First-principles data

Mg2SiO4 (Fd-3m), +0.8% uniaxial strain along [001]
functional: PBEsol
mean electron mass: 0.38 m_e

zinc-blende CdSe (F-43m)
functional: PBE
mean electron mass: 0.06 m_e
measured: CdSe (F-43m): electron mass = 0.119 m_e (film, doped, 10.5 nm, 4.2 K, cyclotron resonance)

rhombohedral Al4C3 (R-3m), at 20 GPa
functional: PBEsol
mean electron mass: 0.34 m_e

orthorhombic BaBr2
functional: SCAN
mean electron mass: 0.64 m_e

Ga2AlN3 (I-4m2)
functional: r2SCAN
mean electron mass: 0.23 m_e

B2PSb (R3m), [0001] axis strained uniaxially by -1.5%
functional: PBE+D3(BJ)
mean electron mass: 0.31 m_e

B1 MgS, +2% biaxial strain parallel to (001)
functional: PBE+D3(BJ)
mean electron mass: 0.34 m_e

T2-MgAl2C2, [11-20] axis strained uniaxially by -1%
functional: PBEsol+D3(BJ)
mean electron mass: 0.35 m_e